Computed values

Pt6GeSi2 in P-6 was studied in DFT (PBEsol), where its electronic DOS in a window of about ±0.2 eV centered on the Fermi energy equals 0.198 states/eV per atom. NbSTe in P6_3mc, no. 186 (in the MoSTe lattice) was studied in optB88-vdW, where its electronic DOS in a window of about ±0.2 eV centered on the Fermi energy equals 1.382 states/eV per atom. bcc Fe in Im-3m, no. 229 (under 2 GPa) was studied in DFT (PBE), where its electronic DOS in a window of about ±0.2 eV centered on the Fermi energy equals 0.946 states/eV per atom, its average band velocity magnitude at EF equals 3.947 10⁵ m/s, its spin polarization ratio near the Fermi energy equals 46.43 %, its largest local magnetic moment (spin contribution) equals 2.265 μ_B, its polarization-averaged intraband plasma energy equals 6.646 eV and its orientation-averaged ρλ product equals 5.503 10⁻¹⁶ Ω m². As measured, Fe (Im-3m) at ambient pressure has an ordered moment of 2.2 μB (for Fe, neutron scattering) and a plasma energy of 4.09 eV (Drude fit by eye to infrared optical constants). Ce2GaSb4As in I4mm (-1.2% biaxial strain in the (001) plane) was studied in DFT-LDA, where its electronic DOS in a window of about ±0.2 eV centered on the Fermi energy equals 1.138 states/eV per atom. Within DFT-LDA, SnCdSeTe in Pm, no. 6 (in the SnGeSeTe lattice) is found to have an electronic DOS in a window of about ±0.2 eV centered on the Fermi energy of 0.125 states/eV per atom. MgLaGa in P-62m, no. 189 was studied in DFT (PBEsol) (remark: doubtful), where its electronic DOS in a window of about ±0.2 eV centered on the Fermi energy equals 0.357 states/eV per atom. Within r2SCAN meta-GGA, orthorhombic NiSi in Pnma, no. 62 is found to have an electronic DOS in a window of about ±0.2 eV centered on the Fermi energy of 0.238 states/eV per atom. CaGaN in P4/nmm, no. 129 was studied in LAK, where its electronic DOS in a window of about ±0.2 eV centered on the Fermi energy equals 0.138 states/eV per atom. Ag3Cu3Al2 in R-3m, no. 166 (-2.4% biaxial strain parallel to (0001)) was studied in DFT (PBE) (remark: doubtful: the k-mesh, or the interpolation on it, may be too coarse), where its electronic DOS in a window of about ±0.2 eV centered on the Fermi energy equals 0.270 states/eV per atom. Within DFT (PBE), ScNbGe4 in F222, no. 22 is found to have an electronic DOS in a window of about ±0.2 eV centered on the Fermi energy of 0.346 states/eV per atom. Within vdW-DF-cx, VSSe in P-6m2, no. 187 (ISPIN = 1) is found to have an electronic DOS in a window of about ±0.2 eV centered on the Fermi energy of 1.030 states/eV per atom and an energy relative to the solution obtained from ferromagnetic initial spins of 21.61 meV per V atom. Within DFT (PBEsol), Nb3W3Zn4 in Amm2 is found to have an electronic DOS in a window of about ±0.2 eV centered on the Fermi energy of 0.401 states/eV per atom. Within r2SCAN meta-GGA, L12 TiPt3 (+1% biaxial strain parallel to (110)) (remark: doubtful: the k-mesh, or the interpolation on it, may be too coarse) is found to have an electronic DOS in a window of about ±0.2 eV centered on the Fermi energy of 0.326 states/eV per atom. Within rev-vdW-DF2, Cu2ZnSnS4 in P4mm, no. 99 (remark: doubtful: the k-mesh, or the interpolation on it, may be too coarse) is found to have an electronic DOS in a window of about ±0.2 eV centered on the Fermi energy of 0.335 states/eV per atom. Within rSCAN, YAl2 in Fd-3m, no. 227 (in the LuAl2 lattice) is found to have an electronic DOS in a window of about ±0.2 eV centered on the Fermi energy of 0.588 states/eV per atom. In2AlNSb2 in I-4m2, no. 119 (-1% biaxial strain parallel to (001)) was studied in LAK, where its electronic DOS in a window of about ±0.2 eV centered on the Fermi energy equals 0.184 states/eV per atom, its energy difference ΔE with respect to the unstrained lattice equals 1.732 meV atom⁻¹ and its average in-plane normal stress (+ tensile, − compressive) equals -0.809 GPa. Within DFT (PBEsol), MgCdGa in I-4m2, no. 119 (in the MgCdSi lattice) is found to have an electronic DOS in a window of about ±0.2 eV centered on the Fermi energy of 0.416 states/eV per atom and an average band velocity magnitude at EF of 11.33 10⁵ m/s. Ti2NbN3 in P-3m1, no. 164 (+2.4% biaxial strain parallel to (0001)) was studied in rSCAN, where its electronic DOS in a window of about ±0.2 eV centered on the Fermi energy equals 0.434 states/eV per atom. ZrTa3Si4 in Pmm2, no. 25 was studied in SCAN, where its electronic DOS in a window of about ±0.2 eV centered on the Fermi energy equals 0.420 states/eV per atom. Within DFT (PBEsol), IrCoSi2 in Pmn21 (on the lattice of IrPtSi2) is found to have an electronic DOS in a window of about ±0.2 eV centered on the Fermi energy of 0.808 states/eV per atom. WMo in Cmmm, no. 65 was studied in r2SCAN meta-GGA, where its electronic DOS in a window of about ±0.2 eV centered on the Fermi energy equals 0.477 states/eV per atom and its average band velocity magnitude at EF equals 8.068 10⁵ m/s. Within RPBE, zinc-blende GaBi (-2% biaxial strain parallel to (110)) is found to have an electronic DOS in a window of about ±0.2 eV centered on the Fermi energy of 0.111 states/eV per atom, an energy difference ΔE with respect to the unstrained lattice of 5.251 meV atom⁻¹ and an average in-plane normal stress (+ tensile, − compressive) of -1.326 GPa. HfTa2NbN4 in P2/m, no. 10 was studied in DFT (PBEsol), where its electronic DOS in a window of about ±0.2 eV centered on the Fermi energy equals 0.382 states/eV per atom. Within DFT-LDA, Ni3Ir in Pmm2, no. 25 (in the Ru3Ir lattice) is found to have an electronic DOS in a window of about ±0.2 eV centered on the Fermi energy of 2.094 states/eV per atom, an average band velocity magnitude at EF of 1.566 10⁵ m/s, a spin polarization ratio near the Fermi energy of -46.17 % and a largest local magnetic moment (spin contribution) of 0.728 μ_B. Within LAK, PtCuAl5 in Cm, no. 8 (in the NiCuAl5 lattice) is found to have an electronic DOS in a window of about ±0.2 eV centered on the Fermi energy of 0.287 states/eV per atom. AuIn4 in Ccce (-1% biaxial strain in the (010) plane) was studied in vdW-DF2, where its electronic DOS in a window of about ±0.2 eV centered on the Fermi energy equals 0.498 states/eV per atom and its average in-plane normal stress (+ tensile, − compressive) equals -0.386 GPa. Within DFT (PBEsol), Co2NiGe6 in P-3m1, no. 164 is found to have an electronic DOS in a window of about ±0.2 eV centered on the Fermi energy of 0.289 states/eV per atom. Within DFT (PBE), simple cubic Si (under 5 GPa) is found to have an electronic DOS in a window of about ±0.2 eV centered on the Fermi energy of 0.415 states/eV per atom and an average band velocity magnitude at EF of 13.20 10⁵ m/s. Ta2NbN3 in P-6, no. 174 (+0.5% biaxial strain parallel to (10-10)) was studied in r²SCAN+rVV10 (remark: doubtful), where its electronic DOS in a window of about ±0.2 eV centered on the Fermi energy equals 0.093 states/eV per atom. Within DFT (PBEsol), Sr2ZrMnO6 in P4/mmm, no. 123 (remark: not the ground state; doubtful) is found to have an electronic DOS in a window of about ±0.2 eV centered on the Fermi energy of 0.217 states/eV per atom and a spin polarization ratio near the Fermi energy of 80.06 %. TaRe in Cmmm, no. 65 was studied in AM05, where its electronic DOS in a window of about ±0.2 eV centered on the Fermi energy equals 0.509 states/eV per atom and its average band velocity magnitude at EF equals 7.028 10⁵ m/s. CrTaS4 in P-6m2, no. 187 (under 0.5 GPa) was studied in LDA (VWN), where its electronic DOS in a window of about ±0.2 eV centered on the Fermi energy equals 0.435 states/eV per atom.